Calculated properties

Crystal & Space group & System & Theory & Remark & Result & expt. \\
\hline
CaGeP2 & I-42d, No. 122 & - & DFT-HSE06 & without LO-TO splitting & highest phonon wavenumber at q = 0 (without LO–TO splitting) 411 cm-1 & - \\
ZrTi2GeO8 & I-4, No. 82 & - & DFT-r2SCAN & - & calculated electronic band gap 2.8 eV & - \\
InGa6P7 & R3m, No. 160 & - & DFT-HSE06 & - & calculated electronic band gap 2.0 eV & - \\
Ge4AsP3 & I4mm, No. 107 & under 3 GPa pressure & HSEsol & - & atomic volume 17 Å3/atom & - \\
Zr2Sn & I4/mmm, No. 139 & - & DFT-PBEsol & - & lowest optical-branch frequency at the BZ center (negative for an imaginary mode) 158.8 cm-1; ρab (phonon-limited, 300 K) 66.30 μΩ-cm; ρph(300 K) along c 33.48 μΩ-cm; total EPC strength λ 0.375; electronic mean free path at room temperature 4.615 nm & - \\
Cs3Li2Cl5 & Imm2 & - & AM05 & - & atomic volume 30 Å3/atom & - \\
ZnGaAlS2O2 & C2 & - & DFT-HSE06 & - & unit cell dimension a 6.767 Å; lattice constant b 9.302 Å; length of lattice vector c 4.891 Å; density ρ 3.689 g/cm^3; mean NN distance 1.962 Å; β angle of the conventional unit cell 131.0 ° & - \\
TlClBr2 & P1, No. 1 & - & rVV10 & - & hole effective mass mh* harmonically averaged over directions 1.690 m0; Hill shear modulus 6.36 GPa; isotropic Young's modulus in the Voigt–Reuss–Hill (VRH) scheme 16.67 GPa; Poisson's ratio (Hill) 0.309 & - \\
NaAgBr2 & R-3m, No. 166 & - & DFT-r2SCAN & - & density ρ 4.775 g/cm^3; mean NN distance 2.921 Å; unit cell dimension a 4.176 Å; length of lattice vector c 20.08 Å; average distance from the Na site to its 6 nearest neighbors 2.963 Å & - \\
In5N2PAs2 & R3m, No. 160 & +2.4% (0001) biaxial strain & r²SCAN+SOC & - & DOS within ~0.2 eV of EF 0.072 states/eV per atom & - \\
Hf2CrIn & P4/mmm, No. 123 & [100] axis strained uniaxially by +2.4% & PET-OMat-S (machine-learned potential) & without LO-TO splitting & highest phonon wavenumber at q = 0 (without LO–TO splitting) 194 cm-1 & - \\
RuPdZnGa & Pmmm, No. 47 & - & DFT-PBEsol & - & Poisson's ratio (Hill) 0.312; longitudinal wave velocity of the polycrystalline aggregate 5.434 km s⁻¹; isotropic aggregate VS 2.840 km s⁻¹; Debye temperature from elastic wave velocities 397.1 K & - \\
Ga2Al2PAs3 & Fmm2, No. 42 & - & DFT-HSE06 & - & formation energy from the elements -0.6 eV per atom & - \\
Cu2Ga2TeS3 & C2, No. 5 & - & HSE12s & - & longitudinal wave velocity of the polycrystalline aggregate 4.810 km s⁻¹; isotropic aggregate VS 2.624 km s⁻¹; Debye temperature from elastic wave velocities 315.8 K & - \\
Tl2SrPbBr6 & R3, No. 146 & - & HSEsol & doubtful: it includes the strain energy of another functional's geometry & mixing energy relative to TlPbBr3 and TlSrBr3 in the R3c structure 4.273 meV/atom & - \\
Ni7Au & Fm-3m, No. 225 & - & DFT-PBEsol & - & formation energy from the elements 0.1 eV per atom & - \\
Y4AsTe3 & Cmmm & - & vdW-DF-C09 & doubtful: it includes the strain energy of another functional's geometry & formation energy from the elements -1.5 eV per atom & - \\
OsTlOCl4 & C2/m, No. 12 & +3% (100) biaxial strain & DFT-r2SCAN & - & DOS within ~0.2 eV of EF 0.516 states/eV per atom & - \\
TiPtS2Se2 & Cm & - & rev-vdW-DF2 & doubtful: the gap is so narrow that the bands may be inverted & hole effective mass mh* harmonically averaged over directions 0.679 m0 & - \\
LuScSe2 & R3m & - & DFT-r2SCAN & - & atomic volume 21 Å3/atom & - \\
LuSbI6 & C2, No. 5 & -1% (001) biaxial strain & r²SCAN+D3(BJ) & - & calculated electronic band gap 2.6 eV & - \\
BiGaO3 & R3c, No. 161 & - & evGW@r²SCAN & - & calculated electronic band gap 4.5 eV & - \\
SrTiN2 & P4/nmm & - & DD-RSH-CAM & - & calculated Eg (direct) 2.196 eV & band gap 1.63 eV (polycrystal, optical absorption edge) \\
Au3Pd2In & P-6m2, No. 187 & - & DFT-PBEsol & - & DOS within ~0.2 eV of EF 0.397 states/eV per atom & - \\
Ge3H12GaN & R3m, No. 160 & - & PBEsol+D3(BJ) & - & calculated Eg (direct) 4.179 eV & - \\
Cu2CdIn2Se5 & Cm & - & r²SCAN+SOC & - & atomic volume 25 Å3/atom & - \\
Sc2InAlN4 & P4mm, No. 99 & +0.75% (001) biaxial strain & TASK & - & calculated Eg (direct) 1.240 eV & - \\
Sc3N2 & C2/m, No. 12 & - & DFT (LDA) & - & DOS within ~0.4 eV of EF 0.388 states/eV per atom & - \\
Cs2NaRhCl6 & P-3m1 & - & DFT-r2SCAN & doubtful & CBM effective mass 1.83 m0 & - \\
ZnNb2B6 & P6/mmm, No. 191 & - & PET-OMat-S (machine-learned potential) & - & atomic volume 9 Å3/atom & - \\
Sc3Zn2Ga & P-3m1, No. 164 & -0.8% (0001) biaxial strain & DFT-r2SCAN & - & strain along the (0001) plane normal 0.284 % & - \\
SnTi2S2Se4 & C2 & - & HSE06+D3(BJ) & - & atomic volume 21 Å3/atom & - \\